DFT results

We ran PBEsol+DMFT on Ir2PtNi in I-4m2 (-0.75% biaxial strain in the (001) plane) and found that its largest lasting magnetic moment of any d shell in the paramagnetic regime is 0.199 μB, its largest equal-time local magnetic moment of any d shell is 1.055 μB and its quasiparticle mass enhancement is 1.267. We ran GGA-PBEsol on gallium oxide in P6_3/mmc (remark: without LO-TO splitting) and found that its ω_max(Γ) is 696 cm-1. As measured, Ga2O3 (monoclinic beta, C2/m) has a highest zone-centre phonon of 766.9 cm⁻¹ (single crystal, 293 K, polarized micro-Raman). When Nd2AuZnSi2 in P-6m2 is calculated with WC, the net magnetic moment μ is 1.23 μ_B/atom. We ran GGA-PBEsol on MgSn2S3 in P-3m1 and found that its average volume per atom is 21.8 Å3/atom. We ran HSEsol on ZrTiCu4In2 in P4/mmm and found that its mean density of states in a window of roughly ±0.2 eV centred on E_F is 0.347 states/eV per atom. We ran BLYP on the nickel platinum bromide NiPtBr6 in R-3 (remark: not the ground state) and found that its formation energy per atom is -0.33 eV atom⁻¹. We ran r²SCAN on AgBaCaIrN in Imma (under biaxial strain of -1% in the (001) plane) and found that its lattice parameter a is 7.460 angstrom, its unit-cell edge length b is 7.540 angstrom, its unit-cell edge length c is 7.878 angstrom, its mass density is 7.367 g/cc, its average nearest-neighbour interatomic distance is 2.502 angstrom and its smallest first-neighbour distance of silver is 3.303 angstrom. When NaCl-type cesium fluoride (under biaxial strain of +1.5% in the (001) plane) is calculated with HSE06@PBE, the computed VBM–CBM gap is 7.26 eV. Experiment gives unstrained CsF (Fm-3m) a band gap of 10.0 eV. We ran GGA-PBEsol on Ca3N3P in P4/mmm and found that its mean density of states in a window of roughly ±0.2 eV centred on E_F is 0.411 states/eV per atom, its shear modulus (VRH average) is 58.38 GPa, its polycrystalline Young's modulus (Hill) is 141.8 GPa, its c11 is 136.1 GPa, its c12 is 52.44 GPa and its c13 is 47.08 GPa. We ran PET-MAD-S 1.6+D3(BJ) (machine-learned potential) on the calcium zinc phosphide CaZnP in C2/m (+2% uniaxial deformation along [010]) and found that its average volume per atom is 20.8 Å3/atom. When the barium lanthanum tantalum sulfide Ba2LaTaS6 in R-3 is calculated with r²SCAN+D3(BJ), the total (electronic + ionic) dielectric constant is 57.7. We ran AM05 on cubic aluminum nitride in F-43m and found that its average volume per atom is 10.5 Å3/atom. Measurements on AlN (P63mc) find a volume of 10.43 Å³/atom (diffraction). When intermetallic Ca3Ag in Pm-3m is calculated with LDA, the average volume per atom is 29.2 Å3/atom. We ran MACE-MPA-0 (machine-learned potential) on the sodium cadmium zirconium oxide Na2CdZrO4 in I-4 and found that its compression modulus is 51 GPa. We ran r²SCAN+SOC on the strontium lanthanum bismuth sulfide SrLaBiS in R3m and found that its average volume per atom is 32.5 Å3/atom. When intermetallic Zr2AgZn in P4/mmm is calculated with GGA-PBEsol, the compression modulus is 113 GPa. When AuCd-type MoPt (under biaxial strain of -0.8% in the (010) plane) is calculated with r²SCAN, the mean density of states in a window of roughly ±0.2 eV centred on E_F is 0.677 states/eV per atom, the Fermi-surface average of v_F is 3.899 10⁵ m/s, the strain energy per atom is 4.005 meV/atom and the mean biaxial stress (tension positive) is -5.139 GPa. When beta-MoB in Cmcm is calculated with HISS, the mean density of states in a window of roughly ±0.2 eV centred on E_F is 0.328 states/eV per atom and the Fermi-surface average of v_F is 7.321 10⁵ m/s. When O6PbRuTe in P312 is calculated with GGA-PBEsol (remark: without LO-TO splitting), the ω_max(Γ) is 634 cm-1. We ran GGA-PBEsol on intermetallic HfNb2 in Cmmm and found that its average volume per atom is 18.8 Å3/atom. We ran r²SCAN on Cl5Cs2FKPd in Cm (remark: doubtful: the average over energy may be far from the value at the Fermi level itself, and can even change the other way) and found that its mean density of states in a window of roughly ±0.2 eV centred on E_F is 0.512 states/eV per atom. When intermetallic Cr4In in I4/m is calculated with HSE, the average volume per atom is 12.9 Å3/atom. We ran r²SCAN on B2Ba3O6P2Sr3 in P-6m2 and found that its mass density is 4.263 g/cc, its average nearest-neighbour interatomic distance is 2.097 angstrom, its lattice parameter a is 5.397 angstrom, its unit-cell edge length c is 13.19 angstrom, its mean Sr–neighbor distance (3 nearest neighbors) is 2.615 angstrom and its mean Ba–neighbor distance (3 nearest neighbors) is 2.693 angstrom. We ran GGA-PBEsol on the potassium barium molybdenum oxide K2BaMo2O8 in R-3m and found that its shear modulus (VRH average) is 14.11 GPa, its polycrystalline Young's modulus (Hill) is 37.60 GPa, its c11 is 51.21 GPa, its c12 is 25.73 GPa and its c13 is 26.75 GPa. When RuPt5 in C2/m is calculated with HSE (remark: without LO-TO splitting), the ω_max(Γ) is 203 cm-1. We ran LDA on Al5As2P3 in C2 and found that its formation energy per atom is -0.58 eV atom⁻¹. We ran SevenNet-l3i5 (machine-learned potential) on Rb2AuCl in R-3m and found that its shear modulus (VRH average) is 5.22 GPa, its polycrystalline Young's modulus (Hill) is 13.81 GPa, its c11 is 19.18 GPa, its c12 is 8.08 GPa, its c13 is 10.95 GPa and its c33 is 18.58 GPa. We ran rVV10 on the strontium potassium thallium oxide Sr2KTl3O4 in Cm and found that its formation energy per atom is -1.75 eV atom⁻¹. When Cs2Fe4SSe3 in Amm2 is calculated with HSE, the computed VBM–CBM gap is 0.00 eV. We ran HSE on FrCs4HBr4 in I4/m (+3% uniaxial strain along [100], other dimensions held) and found that its computed VBM–CBM gap is 3.68 eV. We ran GGA-PBEsol on the radium cadmium antimonide RaCd2Sb2 in P-3m1 (at 6 GPa) and found that its average volume per atom is 29.1 Å3/atom. We ran SevenNet-0 (machine-learned potential) on OSb2Sr5Te in P4/mmm and found that its shear modulus (VRH average) is 12.98 GPa, its polycrystalline Young's modulus (Hill) is 34.82 GPa, its c11 is 69.58 GPa, its c12 is 26.46 GPa, its c13 is 20.93 GPa and its c33 is 56.69 GPa.